PBEsol gives Al substituting for Sn in Ti4CoSn in P4/mcc (1 in 4) a substitution energy E_sub of -0.30 eV. GAM predicts that monoclinic BrCaI2Rb in P21/m, monoclinic (remark: doubtful: it includes the strain energy of another functional's geometry) has a formation enthalpy of -1.66 eV per atom. r2SCAN gives Mo7CrN8 in P3m1 a formation enthalpy of -0.50 eV per atom. HSE06 gives the v_Ca[0] defect in tetragonal Ca-Ni-Ga compound CaNi2Ga2 in I4/mmm, tetragonal (25-atom cell) a density of electronic states g(E) within roughly 0.4 eV on either side of the Fermi level of 0.421 states/eV per atom. r²SCAN+rVV10 gives the (1 1 0) tetragonal Pd-Ag-Zn compound Pd5AgZn4 surface in P4/mmm, tetragonal (8.2 Å film) (remark: doubtful) a density of electronic states g(E) within roughly 0.2 eV on either side of the Fermi level of 0.312 states/eV per atom. r2SCAN predicts that trigonal In-Au-Cu-Bi compound InAuCuBi in P3m1, trigonal has a cell length a of 4.355 Å, a lattice parameter c of 5.323 Å, a theoretical density of 11.10 g/cm³, a mean nearest-neighbour (NN) spacing of 2.692 Å and a shortest nearest-neighbor distance of 2.593 Å. r²SCAN+D3(BJ) gives the Se_Br defect in orthorhombic Br2IV in Cmcm, orthorhombic (1 in 16) (remark: doubtful: the cells may differ in a second way, such as a distortion that only some of them made, so their differences needn't come from the stated change) a density of electronic states g(E) within roughly 0.4 eV on either side of the Fermi level of 0.337 states/eV per atom and a spin polarisation near the Fermi level of 98.30 %. SCAN gives triclinic AgAuSeSiSrTe3 in P1, triclinic (remark: doubtful: it includes the strain energy of another functional's geometry) a formation enthalpy of -0.60 eV per atom. SCAN+rVV10 gives the v_Se[0] defect (site 1 of 2) in a sheet of I2NbSe2 (30-atom cell) (remark: doubtful) an electron affinity χ of 4.06 eV. r²SCAN+rVV10 gives monoclinic MoReTe8VW in Cm, monoclinic a formation enthalpy of -0.20 eV per atom. HSE06 gives the (0001) surface of Mg2RuIn in P63/mmc (12.5 Å film) (remark: doubtful: it includes the strain energy of another functional's geometry) an E_surf of 1.02 J/m². r2SCAN predicts that Th4CuAg3As4O4 in I-42m has a theoretical density of 9.723 g/cm³, a mean nearest-neighbour (NN) spacing of 2.528 Å, a cell length a of 5.677 Å, a lattice parameter c of 17.80 Å, an average nearest-neighbor distance around Cu (CN = 4) of 2.626 Å and an average nearest-neighbor distance around Ag (CN = 4) of 2.693 Å. r2SCAN gives the P_Bi defect in rhombohedral Pd3AuBi2Sb6 (palladium gold bismuth antimonide) in R-3, rhombohedral (1 in 8) a substitution energy E_sub of 0.05 eV. PBEsol gives a neutral Pt vacancy (site 1 of 4) in TaPt9Ga2 in P4/mmm (24-atom cell, from the pure elements) an E_form of 2.08 eV. HSE06 predicts that the (0 1 0) facet of monoclinic IrPdSi2 (iridium palladium silicide) in P21/m, monoclinic (8.8 Å film) (remark: doubtful: it includes the strain energy of another functional's geometry) has an E_surf of 2.06 J/m². vdW-DF2 gives the (11-20) trigonal Sr-Ag-Sn compound Sr2Ag6Sn surface in P-3m1, trigonal (11.9 Å film) (remark: doubtful: it includes the strain energy of another functional's geometry) an E_surf of 0.43 J/m². HSE06 gives the (0 1 0) facet of orthorhombic Pb2SnS3 (lead tin sulfide) in Pmmn, orthorhombic (6.2 Å film) an E_surf of 0.41 J/m². DD-r²SCANH gives the v_H[0] defect in cubic RbH (rubidium hydride) in Pm-3m, cubic (32-atom cell) a calculated largest energy gap near the Fermi level of 2.268 eV, a calculated gap between the highest occupied and lowest unoccupied levels of 2.217 eV, a total spin moment m_s of the cell of 1 Bohr magnetons and a largest atomic spin magnetic moment of 0.013 Bohr magnetons. As measured, undoped RbH (Fm-3m) has an optical gap of 4.91 eV (at an unstated temperature, by optical transmission). PBEsol gives the (1 0 0) orthorhombic AsIrTe surface in Pmn21, orthorhombic (5.9 Å film) an E_surf of 1.48 J/m². HSE06 predicts that the (0 0 1) facet of orthorhombic Sn2Se3 (tin selenide) in Pnma, orthorhombic (7.1 Å film) (remark: doubtful: it includes the strain energy of another functional's geometry) has an E_surf of 0.04 J/m². r2SCAN gives the v_K[0] defect (6-fold site) in triclinic K2N2O5 in P1, triclinic (54-atom cell) a calculated largest energy gap near the Fermi level of 2.515 eV and a calculated gap between the highest occupied and lowest unoccupied levels of 0.036 eV. HSE06 gives the (11-20) facet of rhombohedral Cs2K2HgSb2 (cesium potassium mercury antimonide) in R-3m, rhombohedral (12.2 Å film) an electron affinity χ of 1.92 eV. OFR2 gives rhombohedral MnS2 (manganese sulfide) in R-3m, rhombohedral a calculated energy band gap of 0.20 eV. Measurements on MnS2 (Pa-3) find a band gap of 2.0 eV (approximate value quoted from Zhou et al.). r2SCAN gives monoclinic LaPd5PtScSi in Cm, monoclinic an average nearest-neighbor distance around La (CN = 15) of 3.169 Å and an average nearest-neighbor distance around Sc (CN = 15) of 3.164 Å. PBEsol+DMFT gives the (111) surface of IrRh3 in Pm-3m (6.6 Å film) a maximum dynamically screened moment of a d shell in the paramagnetic state of 0.188 Bohr magnetons, a maximum instantaneous local moment of a d shell of 1.327 Bohr magnetons and a QP mass enhancement of 1.204. r2SCAN predicts that orthorhombic BaSnO3 (barium tin oxide) in Pnma, orthorhombic has a cell volume per atom of 18.3 Å3/atom. When BaSnO3 (Pm-3m) is measured, the volume is 13.87 Å³/atom (diffraction). r2SCAN predicts that the (1 0 0) facet of monoclinic Zr5NbC5 (zirconium niobium carbide) in C2/m, monoclinic (4.9 Å film) has an E_surf of 3.74 J/m². MACE-MPA-0 (machine-learned potential) gives monoclinic Ge2SbSeTe2 in Pm, monoclinic (remark: doubtful: it includes the strain energy of another functional's geometry) a formation enthalpy of -0.05 eV per atom. SCAN+rVV10 predicts that triclinic Sc5SiTe5 in P-1, triclinic has a density of electronic states g(E) within roughly 0.4 eV on either side of the Fermi level of 0.300 states/eV per atom. HSE06 gives orthorhombic ZnTe (zinc telluride) in Pmmn, orthorhombic a calculated energy band gap of 2.10 eV. Experiment gives ZnTe (F-43m) a band gap of 2.26 eV. HSE06 predicts that tetragonal ordered In0.8Ga0.2As0.2Sb0.8 in I-4m2, tetragonal has a calculated min. direct gap of 0.215 eV. SevenNet-l3i5 (machine-learned potential) predicts that the v_Se[0] defect (next to 4 Sc) in rhombohedral MgYSc4Se8 (magnesium yttrium scandium selenide) in R3m, rhombohedral (28-atom cell, from the pure elements) has an E_form of 4.52 eV.